| Compound | Space group | Case | experiment | Theory | Computed band gap [eV] |
|---|---|---|---|---|---|
| ordered WSe1.5S0.5 | Cm, no. 8 | - | - | PBE+D3(BJ) | 0.90 |
| 3R-MoSSe | - | two-dimensional structure, 1L | MoSSe (P3m1): optical gap = 1.78 eV (film, 1 layer, 0 K, photoluminescence of the neutral exciton) | LDA | 1.76 |
| Ta3SiGe4 | P-43m, no. 215 | - | - | r2SCAN | 0.00 |
| BAlN2(11-20) | P3m1, no. 156 | 7.1 Å thin film | - | PBE+D3(BJ) | 2.43 |